compound; space group; system; method; remark; result; experiment
ordered Mg0.5Zn0.5O; P-4m2, no. 115; biaxial ε_∥ = -0.8%, (110) plane; r²SCAN; -; volume 12 Å³/atom; -
NbNF; Cmmm, no. 65; -; MACE-MPA-0 (machine-learned potential); -; "shear modulus (Hill average) 57.45 GPa; Young's modulus (Hill average) 149.6 GPa"; -
TaVO5; I4mm, no. 107; -; optB88-vdW; -; energy of formation -2.6 eV/atom; -
TlO4Cl; F-43m; +2.25% biaxial strain in the (110) plane; revPBE; doubtful; mean electron mass 0.84 m_e; -
K2SbNbO6; Fm-3m, no. 225; -; MACE-MPA-0 (machine-learned potential); -; volume 13 Å³/atom; -
In6P2AsSb3; Pmm2, no. 25; -; PET-OMAD-S (machine-learned potential); -; elastic Debye temperature 214.3 K; -
GdN; Fm-3m; -; PBEsol; -; "density of states within about 0.2 eV of the Fermi level 0.058 states/eV per atom; spin polarisation near the Fermi level 72.44 %; largest spin moment on one atom 6.810 μB"; GdN (Fm-3m): ordered moment 7 μB (film, 79.4 nm, for Gd, SQUID saturation magnetisation)
ScYN2; P4/mmm, no. 123; -; SevenNet-l3i5 (machine-learned potential); without LO-TO splitting; top optical phonon 506 cm-1; -
B1 lithium chloride; -; biaxial ε_∥ = +2%, (110) plane; r²SCAN; -; calculated band gap 7.0 eV; unstrained LiCl (Fm-3m): band gap 9.4 eV
Hf5NbC6; C2/m; +2% biaxial strain in the (001) plane; PBE; -; "density of states within about 0.4 eV of the Fermi level 0.191 states/eV per atom; energy relative to the unstrained cell 16.29 meV/atom; mean in-plane stress, positive in tension 10.35 GPa"; -
Ti2CS2; I4/mmm; at 4 GPa; PBE; doubtful; density of states within about 0.2 eV of the Fermi level 0.279 states/eV per atom; -
ordered SnPtS3.5Se0.5; P3m1, no. 156; -; PBE+D3(BJ); -; mean electron mass 0.39 m_e; -
PbAl2HfO6; I-42m, no. 121; -; LDA; -; calculated smallest direct gap 3.277 eV; -
chromium orthoniobate; Cmmm, no. 65; -; LDA; -; net moment 0.5 μB/atom; -
ordered ZnSi0.5Ge0.5N2; Pc, no. 7; biaxial ε_∥ = +2%, (001) plane; mBJ; -; calculated band gap 3.6 eV; -
zinc-blende AlAs; F-43m; -; PBE; -; bulk modulus 67 GPa; bulk modulus 77 GPa (zincblende)
wurtzite mercury(II) selenide; -; -; PBE+D3(BJ); -; volume 30 Å³/atom; HgSe (F-43m): volume 27.98 Å³/atom (diffraction)
TiWAl; Fmm2, no. 42; uniaxial strain ε = -2.4% along [010]; PBEsol; -; volume 15 Å³/atom; -
Nb8Ni2AlSi; P422, no. 89; -; PET-OMat-S (machine-learned potential); -; energy of formation -0.3 eV/atom; -
ZrSnGe2O8; Cmmm; -; PBEsol; -; "lowest optical phonon at the zone centre (negative if imaginary) 86.98 cm⁻¹; mean electronic relative permittivity 4.732; long-wavelength refractive index (mean over directions) 2.175"; -
CdSn3O4; Cm, no. 8; -; PBE; doubtful; mean electron mass 0.53 m_e; -
Li2CdZnP2; R3m; +2% biaxial strain in the (0001) plane, other dimensions held; PBEsol; doubtful; static permittivity 19; -
CdSnTe2; Cmmm, no. 65; +4.5% shear, axes [010] and [001]; LDA; -; "energy relative to the unstrained cell 3.025 meV/atom; shear stress 0.768 GPa"; -
HfZrNbS6; P3m1, no. 156; -; vdW-DF2; -; density of states within about 0.2 eV of the Fermi level 0.293 states/eV per atom; -